Simulation summary

According to PET-OMat-S (machine-learned potential), rhombohedral W4Ti (R-3m) has a formation energy of -0.09 eV/atom.
According to r²SCAN, a Pb dopant on an Al site (site 4 of 5) in monoclinic Al5GaAs6 (Cm) (dopant: Pb, 10%) has a lattice constant a of 15.03 Å, a lattice constant b of 4.053 Å, a lattice constant c of 9.669 Å, a mean distance from the doped site to its 4 nearest neighbours of 2.755 Å and a change in volume per atom of 3.303 %.
According to GGA-PBEsol, BaCd2Sb2 (P-3m1) has a density of states within about 0.4 eV of the Fermi level of 0.052 states/eV per atom.
At the GGA-PBEsol level, tetragonal Pd2GeSi (P4mm) shows a density of states within about 0.4 eV of the Fermi level of 0.249 states/eV per atom.
At the LDA level, rhombohedral SnGe3S6Se2 (R-3m) shows a volume of 20.3 Å³/atom.
At the LDA level, tetragonal ZrO2 (P42/nmc) shows a lattice constant a of 3.555 Å and a lattice constant c of 5.106 Å. Experiment gives it a = 5.11 Å (tetragonal, face-centred fluorite-type cell).
At the HSE06@PBE level, a slab model of the (110) surface of Si2N2O (thickness of about 9 Å, with substitution of the outermost N by As) shows a calculated band gap of 1.50 eV.
According to GGA-PBE, the (100) surface of Sr2Ca2SiGe (Pmn21) (7.4 Å film) has an electron affinity of 2.05 eV.
According to MACE-MPA-0 (machine-learned potential), orthorhombic NiPdCoMn (Pmm2) has a volume of 12.9 Å³/atom.
At the GGA-PBEsol level, Heusler Ni2MnSb shows a volume of 13.3 Å³/atom. In the lab, it shows a volume of 13.50 Å³/atom (diffraction).
At the r2SCAN+rVV10 level, the neutral Li vacancy (next to 5 Li and 3 Sn) in rhombohedral Sn2Li5 (R-3m) (calculated in a cell of 28 atoms) shows a density of states within about 0.4 eV of the Fermi level of 0.177 states/eV per atom.
According to r²SCAN, tetragonal Al6WNb (P4/mmm) has a lattice constant a of 3.820 Å and a lattice constant c of 8.395 Å.
According to GGA-PBE, the (010) surface of orthorhombic GeSi2 (Imma) (hydrogen-terminated film, 5.8 Å thick) has an ionization energy of 4.57 eV.
At the GGA-PBE level, an As dopant on a S site in tetragonal GeSiS4 (I-4) (sublattice concentration 1/20) shows a calculated widest gap near the Fermi level of 0.835 eV and a calculated gap between filled and empty levels of 0.620 eV.
At the GGA-PBEsol level, a slab model of the (110) surface of SnHgTi2 (~7 Å thick ({101} of the parent tetragonal lattice), outermost Hg replaced by Pb) shows a density of states within about 0.2 eV of the Fermi level of 0.930 states/eV per atom.
According to PET-OMAD-S (machine-learned potential), monoclinic HgZnCu4Si2Se8 (C2) has a shear modulus (Hill average) of 26.52 GPa, a Young's modulus (Hill average) of 70.41 GPa, a highest zone-centre vibration of the computed cell of 394.3 cm⁻¹ and an energy of mixing from Cu2HgSiSe4 and Cu2ZnSiSe4 in the I-4 structure of 3.640 meV/atom.
According to r²SCAN, a neutral native O interstitial in B4 MgO (calculated in a cell of 36 atoms) has a largest shift of a host atom of 0.749 Å.
At the GGA-PBEsol level, the (11-20) surface of CdZnSe2 (R3m) (4.1 Å film) shows a surface energy of 0.28 J/m2.
At the rSCAN level, Al substituting for Si in Si4Ge3C (P-43m) (25% Al) shows a density of states within about 0.4 eV of the Fermi level of 0.248 states/eV per atom.
According to r²SCAN, orthorhombic Mg3AsSb (Pmm2) has a lattice constant a of 4.380 Å, a lattice constant b of 4.614 Å and a lattice constant c of 6.514 Å.
According to GGA-PBE, B substituting for Si in TaSiC2 (P63mc) (1 in 8) has a substitution energy of 1.68 eV.
At the PBE+D3(BJ) level, a 2D sheet of rhombohedral GaS (R-3m) (3L) shows a cleavage energy of 0.31 J/m2.
At the SevenNet-l3i5+D3(BJ) (machine-learned potential) level, tetragonal Sr3BaF4Cl4 (I4mm) shows a shear modulus (Hill average) of 22.18 GPa, a Young's modulus (Hill average) of 57.94 GPa, a highest zone-centre vibration of the computed cell of 326.0 cm⁻¹, an energy of mixing from BaFCl and SrFCl in the P4/nmm structure of 10.88 meV/atom, a Poisson's ratio (Hill average) of 0.306 and a longitudinal speed of sound in a polycrystal of 4.390 km/s.
At the PET-OMat-S (machine-learned potential) level, Ti2Nb2CN3 (I4/mmm) shows a formation energy of -1.21 eV/atom.